Simulation summary

compound & symmetry & system & method & result & expt. \\
\hline
cadmium metastannate (CdSnO3) & R32 & in the ZnSnO3 lattice & RPBE & theoretical smallest direct gap 1.191 eV & unstrained CdSnO3 (Pnma): optical gap 3.0 eV (at an unstated temperature) \\
Al3In3PSb5 & P3m1 & in the Ga3Al3PSb5 lattice & PW91 & theoretical band gap 0.0 eV & - \\
hexagonal gallium(III) nitride & - & - & MACE-MPA-0 (machine-learned potential) & elastic constant C44 83.61 GPa; Poisson's ratio (Hill average) 0.230; Vickers hardness (empirical estimate) 15.41 GPa; longitudinal speed of sound in a polycrystal 6.994 km/s; transverse speed of sound in a polycrystal 4.139 km/s; elastic Debye temperature 601.7 K & C44 105 GPa (single crystal, 300 K), Poisson's ratio 0.18 (single crystal, 298 K), microindentation hardness 10.2 GPa (wurtzite), longitudinal speed of sound 7.8 km/s (from the single-crystal elastic constants), transverse speed of sound 4.44 km/s (from the single-crystal elastic constants), Debye temperature 600 K (298 K) \\
In2SSe & - & 2D form & PET-OMAD-S (machine-learned potential) & lowest optical phonon at the zone centre (negative if imaginary) 31.66 cm⁻¹ & - \\
Al3In3Ni4 & P2/m & +2.4% [100] uniaxial strain & DFT-PBE & density of states within about 0.2 eV of the Fermi level 0.307 states/eV per atom; uniaxial stress, positive in tension 3.924 GPa & - \\
In2N5Sc3 & R-3m & -2.4% isotropic strain within the (0001) plane & DFT-PBEsol & strain normal to the (0001) plane 1.337 % & - \\
tantalum metal (Ta) & I4/mmm & - & DFT (LDA) & density of states within about 0.4 eV of the Fermi level 1.085 states/eV per atom & - \\
iron (Fe) & I4/mmm & -1.2% [001] uniaxial strain & MACE-MPA-0 (machine-learned potential) & volume 10 Å³ per atom & unstrained Fe (Im-3m): volume 11.78 Å³/atom (diffraction) \\
MoSe2Te2W & P3m1 & - & rev-vdW-DF2 & density 8.364 g/cm³; mean distance to the nearest neighbour 2.614 Å; lattice constant a 3.418 Å; lattice constant c 13.59 Å; mean distance from the Mo site to its 6 nearest neighbours 2.638 Å & - \\
HfSiO4 & I-4m2 & - & DFT-HSE06 & theoretical smallest direct gap 5.628 eV & - \\
Ge3SiO8 & R-3 & - & DFT-PBEsol & lattice constant a 6.538 Å; lattice constant c 8.172 Å; density 6.159 g/cm³; mean distance to the nearest neighbour 1.853 Å; shortest distance from O to its first shell of neighbours 1.825 Å; longest distance from O to its first shell of neighbours 1.955 Å & - \\
h-BN & P63/mmc & -0.8% uniaxial strain along [11-20] & DFT (LDA) & volume 8 Å³ per atom & unstrained BN (P63/mmc): volume 9.04 Å³/atom (diffraction) \\